{"formula": "C1 Ge4 Si5", "sg": "Imm2, orthorhombic", "xc": "GFN1-xTB (tight binding)", "volume [Å³/atom]": 20.1}
{"formula": "magnesium manganite", "sg": "Fddd, orthorhombic", "xc": "MACE-MPA-0 (machine-learned potential)", "remark": "doubtful", "volume [Å³/atom]": 11.6, "experimental value": "MgMn2O4 (I41/amd): volume 10.88 Å³/atom (diffraction)"}
{"formula": "nickel oxide", "sg": "R3̄m, rhombohedral", "xc": "CHGNet 0.3.0 (machine-learned potential)", "volume [Å³/atom]": 9.4, "experimental value": "NiO (Fm-3m): volume 9.12 Å³/atom (diffraction)"}
{"formula": "TiGeN2O", "sg": "Cm", "xc": "DFT-r2SCAN", "volume [Å³/atom]": 14.2}